First-principles data

compound, space group, system, functional, remark, result, observed
InGa2B2Sb5, Cm, -, DFT-HSE06, -, DOS near E_F (about ±0.4 eV) 0.063 states/eV per atom, -
PbFCl-type CaHCl, P4/nmm, -, DD-r2SCANH, -, calculated maximum bandgap in the neighbourhood of the Fermi energy 6.230 eV; calculated energy gap between occupied and unoccupied states 6.230 eV, -
monoclinic CaClInO₂, C2/m, "(100) face, 16.2 Å slab", DFT-HSE06, -, calculated E_g (direct) 3.347 eV, -
monoclinic Al₅As₂N₃, C2, -, DFT-PBEsol, -, formation enthalpy -0.8 eV per atom, -
rhombohedral AlBa₂Mg₃, R3̄m, -, DFT-r2SCAN, -, unit-cell edge length a 6.418 Å; unit-cell parameter c 15.87 Å, -
beta-MoSi2, P6222, "Gd substituting for Mo, 1 in 9", optPBE-vdW, doubtful, total spin magnetic moment of the cell 7.106 Bohr magnetons; maximum local spin moment 6.774 Bohr magnetons, -
Zr3O2, R-3c, -, DFT-r2SCAN, -, formation enthalpy -2.3 eV per atom, -
orthorhombic Co₂SnZr₂, Cmmm, "(100) face, 7.7 Å slab", WC, -, DOS near E_F (about ±0.2 eV) 0.790 states/eV per atom, -
cubic HfNi₄Si₄Ti₃, P4̄3m, "neutral nickel on the silicon site (site 2 of 2), cell size N_atoms = 24", DFT-r2SCAN, doubtful, total spin magnetic moment of the cell 0.469 Bohr magnetons; maximum local spin moment 0.291 Bohr magnetons, -
orthorhombic As₄MgSi₂Zn, Ama2, -, DFT-PBEsol, -, calculated density 4.074 g cm⁻³; mean distance to the closest neighbouring atom 2.376 Å; unit-cell edge length a 7.994 Å; b lattice parameter 8.079 Å; unit-cell parameter c 11.25 Å; average distance from Zn to its 4 nearest neighbors 2.480 Å, -
La2Au6Al, P-3m1, "(11-20) surface, 12.5 Å film", r2SCAN+SOC, -, electron work function 4.3 eV, -
tetragonal CoFeMn₂, I4/mmm, "zinc on the manganese site, 1-in-16 replacement", DFT-r2SCAN, -, DOS near E_F (about ±0.4 eV) 1.255 states/eV per atom; spin polarization near the Fermi level 2.27 %; total spin magnetic moment of the cell 72.33 Bohr magnetons; maximum local spin moment 2.879 Bohr magnetons, -
rhombohedral potassium niobium oxide, R3̄, -, MACE-MPA-0 (machine-learned potential), -, volume 16 A^3/atom, KNbO3 (P4mm): volume = 12.98 Å³/atom (diffraction)
tetragonal Al₅Pd₂Zr, I4/mmm, "(100) face, 4.1 Å slab", r2SCAN+D3(BJ)-ATM, -, DOS near E_F (about ±0.2 eV) 0.620 states/eV per atom, -
tetragonal Cu₃PdPt₂, P4/mmm, "(110) face, 3.9 Å slab", DFT-r2SCAN, -, DOS near E_F (about ±0.2 eV) 0.967 states/eV per atom, -
monoclinic CuMg₃Sr, P2₁/m, -, DFT-PBEsol, without LO-TO splitting, highest optical phonon frequency at Γ 273 cm^-1, -
hexagonal Cr₆P₄Ti, P6̄m2, -, PBEsol+DMFT, -, maximum long-time d-shell magnetic moment in the paramagnetic phase 0.636 Bohr magnetons; largest instantaneous d-shell magnetic moment 2.041 Bohr magnetons, -
orthorhombic FeNi₄Pt₃, Immm, -, DFT-r2SCAN, -, net spin moment 1.0 μB/atom, -
ScZrRuCo, F-43m, "(110) surface, 11.2 Å film", r2SCAN+rVV10, -, DOS near E_F (about ±0.2 eV) 0.747 states/eV per atom, -
orthorhombic Ir₂Si₂Sr, Fmmm, -, BLYP, -, calculated band gap 0.0 eV, -
tetragonal Be₂GeP₄Si, I4̄, -, OFR2, -, directional harmonic mean hole mass ⟨1/m_h*⟩⁻¹ 0.288 m0, -
Ti5InGa2, I4/mcm, "neutral Ti-on-Ga antisite, 32-atom cell", optPBE-vdW, -, DOS near E_F (about ±0.4 eV) 1.254 states/eV per atom, -
cubic Li₂NaSb, Fm3̄m, "(110) face, 7.2 Å slab", DFT-HSE06, -, E_surf 0.6 J m-2, -
Mg4Rh5Ge, P4/mmm, -, PET-OMAD-S (machine-learned potential), -, isotropic shear modulus μ (Hill approximation) 65.53 GPa; polycrystalline Young's modulus (Hill) 168.9 GPa; elastic tensor component C11 214.3 GPa; elastic tensor component C12 104.9 GPa; elastic tensor component C13 95.75 GPa; elastic tensor component C33 184.7 GPa, -